| crystal | symmetry | system | measured | theory | remark | result |
|---|---|---|---|---|---|---|
| orthorhombic perovskite BaTiO₃ | - | neutral vacancy on the Ti sublattice (VTi), under +2.4% of biaxial strain in the (001) plane, 30-atom cell | undoped BaTiO3 (P4mm): band gap = 3.25 eV | hybrid DFT (HSE06) | - | calculated width of the largest electronic gap close to EF 2.864 eV; calculated HOMO-LUMO gap 0.000 eV; M_tot per cell 4 Bohr magnetons; largest local spin magnetic moment μ_spin 0.501 Bohr magnetons |
| monoclinic CdZn₃SO₃ | Pm | substitutional Ga on the Cd site (GaCd), under +1.5% of biaxial strain in the (001) plane (on the ordered crystal's own axes), 1 in 4 | - | r2SCAN+D4 | - | calculated width of the largest electronic gap close to EF 0.721 eV; calculated HOMO-LUMO gap 0.000 eV |
| rhombohedral Ba₂LaTaO₆ | R3̄ | neutral vacancy on the O sublattice (VO), 30-atom cell | - | HSE06@PBE | - | calculated width of the largest electronic gap close to EF 3.597 eV; calculated HOMO-LUMO gap 1.019 eV |
| GaAlN2 | Cm | neutral Al vacancy (site 3 of 3), 24-atom cell | - | hybrid DFT (HSE06) | doubtful: the moment doesn't fit the electron count, so bands are partly filled on this k-mesh | calculated width of the largest electronic gap close to EF 2.015 eV; calculated HOMO-LUMO gap 0.000 eV; M_tot per cell 1.999 Bohr magnetons; largest local spin magnetic moment μ_spin 0.531 Bohr magnetons |
| cubic BN | F4̄3m | substitutional As on the N site (AsN), 1 in 27 | undoped BN (cubic, F-43m): band gap = 6.36 eV (indirect) | DFT-PBEsol | - | calculated width of the largest electronic gap close to EF 3.011 eV; calculated HOMO-LUMO gap 3.011 eV |
| W2MoS6 | - | sheet | - | DFT-PBE | - | calculated width of the largest electronic gap close to EF 1.718 eV; calculated HOMO-LUMO gap 1.718 eV |
| trigonal Mg₂Zn₄S₃Te₃ | P3m1 | substitutional P on the S site (PS) (site 2 of 3), 1 in 9 | - | DFT-PBEsol | - | calculated width of the largest electronic gap close to EF 0.727 eV; calculated HOMO-LUMO gap 0.000 eV |
| orthorhombic SiO₂ | Pna2₁ | - | SiO2 (amorphous, fused silica): band gap = 8.9 eV | DFT-PBEsol | - | calculated width of the largest electronic gap close to EF 5.668 eV; calculated HOMO-LUMO gap 5.668 eV |
| smithsonite (ZnCO₃) | R3̄c | - | - | PBE+D3(BJ) | - | calculated width of the largest electronic gap close to EF 3.732 eV; calculated HOMO-LUMO gap 3.732 eV |
| GeSb₂Te₄ | - | 2D sheet | - | HSE06@PBE | - | calculated width of the largest electronic gap close to EF 0.646 eV; calculated HOMO-LUMO gap 0.646 eV |
| In3AlO6 | R3 | Ge substituting for In (site 3 of 3), 8.33% Ge | - | DFT (r2SCAN) | - | calculated width of the largest electronic gap close to EF 2.271 eV; calculated HOMO-LUMO gap 0.000 eV |
| orthorhombic MnCoF₄ | Cmm2 | substitutional Cl on the F site (ClF) (next to 2 Co and 1 Mn), 1 in 16 | - | DFT-PBE | - | calculated width of the largest electronic gap close to EF 0.607 eV; calculated HOMO-LUMO gap 0.344 eV |
| theta-Al₂O₃ | - | neutral vacancy on the Al sublattice (VAl) (6-fold site), 30-atom cell | undoped Al2O3 (θ, C2/m): band gap = 7.4 eV | DFT-PBE | - | calculated width of the largest electronic gap close to EF 4.967 eV; calculated HOMO-LUMO gap 0.000 eV |
| rhombohedral InGaMgO₄ | R3m | substitutional Cd on the In site (CdIn), 1 in 4 | - | hybrid DFT (HSE06) | - | calculated width of the largest electronic gap close to EF 2.733 eV; calculated HOMO-LUMO gap 0.000 eV; M_tot per cell 1 Bohr magnetons; largest local spin magnetic moment μ_spin 0.200 Bohr magnetons |
| rhombohedral ordered Mg₀.₅Zn₀.₅SiO₃ | R3 | - | - | HSE06@PBE | - | calculated width of the largest electronic gap close to EF 6.605 eV; calculated HOMO-LUMO gap 6.605 eV |
| fergusonite YNbO₄ | - | - | optical gap = 4.4 eV (at an unstated temperature, from Tauc plots of transmittance, on a single crystal) | HSE06@PBE | - | calculated width of the largest electronic gap close to EF 5.653 eV; calculated HOMO-LUMO gap 5.653 eV |
| rhombohedral NaSbSeTe | R3m | - | - | hybrid DFT (HSE06) | - | calculated width of the largest electronic gap close to EF 1.347 eV; calculated HOMO-LUMO gap 1.347 eV |
| trigonal ordered W₀.₅Mo₀.₅S₁.₅Se₀.₅ | P3m1 | neutral Mo-on-W antisite (MoW), 24-atom cell | - | hybrid DFT (HSE06) | - | calculated width of the largest electronic gap close to EF 1.260 eV; calculated HOMO-LUMO gap 1.260 eV |
| orthorhombic InGa₂PAs₂ | Imm2 | substitutional S on the As site (SAs), 25% S | - | DFT (r2SCAN) | - | calculated width of the largest electronic gap close to EF 0.654 eV; calculated HOMO-LUMO gap 0.000 eV |
| trigonal LaYO₃ | P3m1 | - | - | r2SCANh | - | calculated width of the largest electronic gap close to EF 4.824 eV; calculated HOMO-LUMO gap 4.824 eV |
| rhombohedral Ba₂LaSbO₆ | R3̄ | - | - | DFT-PBE | - | calculated width of the largest electronic gap close to EF 4.148 eV; calculated HOMO-LUMO gap 4.148 eV |
| In2GaAlP4 | I-4 | neutral In vacancy (site 1 of 2), 32-atom cell | undoped Al0.25Ga0.25In0.5P (alloy, F-43m): band gap = 2.25 eV (disordered alloy, at direct-indirect crossover composition) | DFT (LDA) | - | calculated width of the largest electronic gap close to EF 0.940 eV; calculated HOMO-LUMO gap 0.000 eV |
| willemite-II Si3N4 | I-43d | - | Si3N4 (amorphous): band gap = 5.0 eV (stoichiometric) | DFT (LDA) | - | calculated width of the largest electronic gap close to EF 3.858 eV; calculated HOMO-LUMO gap 3.858 eV |
| rhombohedral MgCdZn₄O₆ | R3 | - | - | HSE03 | - | calculated width of the largest electronic gap close to EF 2.386 eV; calculated HOMO-LUMO gap 2.386 eV |
| rhombohedral ordered In₀.₅Al₀.₅P₀.₅As₀.₅ | R3m | neutral P-on-In antisite (PIn), 28-atom cell | - | HSE06@PBE | - | calculated width of the largest electronic gap close to EF 0.783 eV; calculated HOMO-LUMO gap 0.783 eV |
| trigonal ordered GaTe₀.₅Se₀.₂₅S₀.₂₅ | P3m1 | - | - | r2SCAN+D3(BJ) | - | calculated width of the largest electronic gap close to EF 0.827 eV; calculated HOMO-LUMO gap 0.827 eV |
| monoclinic YLuSi₂O₇ | C2 | - | - | HSE06@PBE | - | calculated width of the largest electronic gap close to EF 6.664 eV; calculated HOMO-LUMO gap 6.664 eV |
| tetragonal ordered MgSn₀.₅Si₀.₅N₂ | I4̄ | - | - | HSE06@PBE | - | calculated width of the largest electronic gap close to EF 3.229 eV; calculated HOMO-LUMO gap 3.229 eV |
| monoclinic ordered In₀.₇₅Al₀.₂₅P₀.₇₅As₀.₂₅ | Pm | neutral vacancy on the In sublattice (VIn) (site 1 of 3), 32-atom cell | - | hybrid DFT (HSE06) | doubtful: the step to a band edge, which was taken from another method's bands, may not hold here | calculated width of the largest electronic gap close to EF 0.898 eV; calculated HOMO-LUMO gap 0.313 eV |
| rhombohedral ordered Sc₀.₆Al₀.₄N | R3̄m | neutral vacancy on the Al sublattice (VAl), 40-atom cell | - | DFT-PBEsol | doubtful: the moment doesn't fit the electron count, so bands are partly filled on this k-mesh | calculated width of the largest electronic gap close to EF 0.602 eV; calculated HOMO-LUMO gap 0.000 eV |
| orthorhombic ordered Hg₀.₅Zn₀.₅S₀.₅Se₀.₅ | Pmm2 | - | - | DFT (r2SCAN) | - | calculated width of the largest electronic gap close to EF 0.508 eV; calculated HOMO-LUMO gap 0.508 eV |
| monoclinic ordered Hf₀.₅Zr₀.₅S₂ | P2₁/m | - | - | DFT (r2SCAN) | - | calculated width of the largest electronic gap close to EF 1.246 eV; calculated HOMO-LUMO gap 1.246 eV |